{"compound": "As₂NaO₇Y", "space_group": "C2", "method": "PET-OMAD-S (machine-learned potential)", "volume [Å³/atom]": 14.7}
{"compound": "Cl₄Cu₂Zn", "space_group": "I4̄2m", "method": "r2SCAN meta-GGA", "volume [Å³/atom]": 21.6}
{"compound": "Ni2Ge", "space_group": "P63/mmc", "system": "+1% biaxial strain in the (11-20) plane", "method": "HSE06 hybrid DFT", "density of states within about 0.2 eV of the Fermi level [states/eV per atom]": 0.415, "energy relative to the unstrained cell [meV/atom]": 1.473, "mean in-plane stress, positive in tension [GPa]": 2.080}
{"compound": "Cd₄SSe₃", "space_group": "P4̄3m", "method": "MS0", "calculated band gap [eV]": 1.09}
{"compound": "HoCo3B2", "space_group": "P6/mmm", "method": "LDA+U", "remark": "doubtful", "magnetic moment [μB/atom]": 0.67, "experiment": "saturation moment per atom 1.627 μB (magnetization at 4.2 K up to 7 T)"}
{"compound": "AlCo₃Mn₂", "space_group": "Cmmm", "system": "+0.75% (100) biaxial strain", "method": "MACE-MPA-0 (machine-learned potential)", "lowest optical phonon at the zone centre (negative if imaginary) [cm⁻¹]": 129.9}
{"compound": "Cd₄SSe₂Te", "space_group": "Pm", "method": "DFT (PBEsol)", "volume [Å³/atom]": 28.6}
{"compound": "AlInN₃Sc", "space_group": "P3m1", "system": "+2% (0001) biaxial strain", "method": "r2SCAN meta-GGA", "volume [Å³/atom]": 11.1}